Simulation summary

DFT (PBEsol) run on TaSTe (space group F-43m) finished: density = 7.953 g cm⁻³, mean nearest-neighbour distance = 2.568 Å, a-axis length = 10.44 Å, average distance from the Ta site to its 3 nearest neighbors = 2.412 Å
DFT (PBEsol) run on ordered Mg0.5Zn0.5Ga0.5Al1.5O4 (space group R3m), (0001) in-plane biaxial strain of +1.6%, no out-of-plane cell relaxation finished: me* = 0.32 m_e
DFT (PBE) run on Pt3Zn3Sn2 (space group P-6m2) finished: density of states N(E) averaged over approximately EF ± 0.2 eV = 0.340 states/eV per atom
r2SCAN+rVV10 run on zinc-blende HgSe (space group F-43m), +1.2% biaxial strain in the (111) plane finished: E_strain = 1.966 meV/atom, avg. in-plane stress (+ = tension) = 0.947 GPa
PET-OMAD-S (machine-learned potential) run on HfMoN (space group P3m1) finished: volume = 13.4 Å³/atom
DFT-LDA run on zincblende indium monophosphide (space group F-43m), -0.75% [110] uniaxial strain finished: volume = 24.5 Å³/atom; vs experiment: unstrained InP (F-43m): volume 25.03 Å³/atom (diffraction)
DFT-LDA run on TaTiRu2 (space group P4/mmm) (remark: doubtful) finished: density of states N(E) averaged over approximately EF ± 0.2 eV = 0.904 states/eV per atom
PET-OMat-S (machine-learned potential) run on ordered In0.5Ga0.5As0.5Sb0.5 (space group R3m) finished: volume = 30.2 Å³/atom